- Cs<sub>2</sub>CoO<sub>3</sub> in C2/m, No. 12: r2SCAN+U ρ<sub>calc</sub> 4.69 g/cm³, formation energy with respect to competing phases 33 meV per atom
- SmBi<sub>3</sub> in Pm-3m, No. 221, compare: mixture: GGA-PBEsol (remark: 4f levels left out) V<sub>0</sub> (PBEsol) 29.37 Å3/atom, E<sub>f</sub> (PBEsol) -0.463 eV atom⁻¹
- Rb<sub>2</sub>SrSbI in P4/nmm, No. 129: optB86b-vdW (remark: the crystal is unstable) ΔE<sub>rxn</sub> for decomposition yielding solid iodine 2.81 eV per I atom
- TeO2 in Ia-3: r2SCAN meta-GGA total magnetic moment per atom 0.00 μB/atom
- LiCrO<sub>2</sub> in Fd-3m, No. 227: HSE06 hybrid DFT volume per atom 8.7 Å3/atom [expt.: LiCrO2 (R-3m): volume = 8.76 Å³/atom (diffraction)]
- Cs<sub>2</sub>(OH)<sub>2</sub>·H<sub>2</sub>O in Imm2, No. 44: r2SCAN+rVV10 ρ<sub>calc</sub> 3.76 g/cm³, formation energy with respect to competing phases 31 meV per atom, atomisation energy per atom 3.52 eV atom⁻¹
- Rb<sub>2</sub>NiVS<sub>4</sub> in Fddd, No. 70: r2SCAN+rVV10 calculated minimum direct band gap 0.54 eV
- AgCuF5 in P-1: HSE06 hybrid DFT volume per atom 13.7 Å3/atom